monoclinic ordered Li₂Ge₀.₅Si₀.₅O₃ [C2, No. 5] by DFT (r2SCAN) -> energy separation ΔE to the next valence band 0.09 eV
tetragonal AmNi₂GeP [I4mm, No. 107] by DFT (r2SCAN) -> occupied Ge 4s band center relative to the Fermi level -9.20 eV, Ge 4p orbital occupancy per atom 2.8, occupied Ge 4p band center relative to the Fermi level -3.58 eV, P 3p orbital occupancy per atom 3.6, occupied P 3p band center relative to the Fermi level -4.52 eV
CuNi3O4 [Cmmm] by r²SCAN+U -> Cu 3d orbital occupancy per atom 9.3, occupied Cu 3d band centre relative to the VBM -4.21 eV, Ni 3d orbital occupancy per atom 8.2, occupied Ni 3d band centre relative to the VBM -3.58 eV, O 2p orbital occupancy per atom 5.2, occupied O 2p band centre relative to the VBM -4.11 eV
orthorhombic cobalt(III) phosphate [Pca2₁, No. 29] by hybrid DFT (HSE06) -> largest sphere-integrated Co moment magnitude 2.99 μB, largest sphere-integrated O moment magnitude 0.14 μB; vs experiment: CoPO4 (Pnma): ordered moment 3.1 μB (for Co, neutron powder diffraction)
rhombohedral Tl₇SbSe₆ [R3, No. 146], 121Sb nuclear gamma resonance (NGR) spectrum by r²SCAN+rVV10 -> δ(Sb) relative to InSb -3.93 mm/s, Sb quadrupole coupling constant 7.26 mm/s, principal component of the electric field gradient at the antimony site -16.6 ×10²¹ V/m², asymmetry parameter of the electric field gradient at Sb 0.00
hexagonal Nb₂FeGa₃ [P6₃/mmc, No. 194] by DFT (r2SCAN) -> calculated energy gap 0.0 eV
Zr2Ni2Cu2InAl [P-4m2] by DFT (r2SCAN) -> shear modulus 59.5 GPa, modulus of elasticity 157 GPa, Poisson ratio (ν) 0.32, density 7.80 g/cm3, inverse volume compressibility 147 GPa, universal anisotropy index A^U 0.47
monoclinic RuP₃O₉ [C2/c, No. 15] by DFT (r2SCAN) -> Ru 4d orbital occupancy per atom 6.2, occupied Ru 4d band centre relative to the VBM -2.22 eV, P 3p orbital occupancy per atom 0.9, occupied P 3p band centre relative to the VBM -7.60 eV, O 2p orbital occupancy per atom 4.7, occupied O 2p band centre relative to the VBM -5.44 eV